First-principles data

We ran GFN1-xTB (tight binding) on InAlP2 (P-4m2) and found that its V/N is 24 Å³ per atom.
When L12 Ni3Ge (Pm-3m) (at 12 GPa) is calculated with SevenNet-0 (machine-learned potential), the V/N is 11 Å³ per atom.
When AlSb (F-43m) (+1.5% biaxial strain in the (001) plane) is calculated with PBE+SOC, the V/N is 31 Å³ per atom. As measured, unstrained AlSb (F-43m) has a volume of 28.86 Å³/atom (diffraction).
We ran PBEsol on Ta2NbCN2 (P-6m2) and found that its V/N is 11 Å³ per atom.
We ran r2SCAN on Nb3MoN4 (P-6m2) and found that its V/N is 11 Å³ per atom.
We ran r2SCAN on RuB2-type OsB2 and found that its V/N is 9 Å³ per atom. Experiment gives OsB2 (Pmmn) a volume of 9.14 Å³/atom (diffraction).
When cuprite Cu2O (at 4 GPa) is calculated with PBEsol, the V/N is 12 Å³ per atom. In the lab, Cu2O (Pn-3m) at ambient pressure shows a volume of 12.97 Å³/atom (diffraction).
When β-brass (CuZn) (Pm-3m) (biaxially strained by +1% in the (111) plane) is calculated with MACE-MPA-0 (machine-learned potential), the V/N is 13 Å³ per atom. Experiment gives unstrained CuZn (Pm-3m) a volume of 12.77 Å³/atom (diffraction).
We ran PET-MAD-S 1.6+D3(BJ) (machine-learned potential) on beta-H2CdO2 (biaxially strained by -1.6% in the (0001) plane) and found that its V/N is 10 Å³ per atom. As measured, unstrained H2CdO2 (Cm) has a volume of 9.85 Å³/atom (diffraction).
When zinc-blende AlP (F-43m) is calculated with PBE, the V/N is 21 Å³ per atom.
When defect chalcopyrite HgAl2S4 is calculated with PBEsol+D3(BJ), the V/N is 21 Å³ per atom. In experiments on it, the volume is 22.07 Å³/atom (diffraction).
When rock-salt AgCl (Fm-3m) (at 6 GPa) is calculated with PET-OMAD-S (machine-learned potential), the V/N is 18 Å³ per atom. Experiment gives AgCl (Fm-3m) at ambient pressure a volume of 21.33 Å³/atom (diffraction).